Calculated properties

compound  symmetry  case  experiment  functional  net magnetic moment [μB/atom]
spinel Cr2ZnSe4  -  -  saturation moment per atom = 0.8571 μB (spinel, 2 K, magnetisation)  LDA  0.8
titanium chromium nitride Ti2CrN3  Immm, no. 71  ε_biax = +1.6% in the (001) plane  -  PBEsol  0.3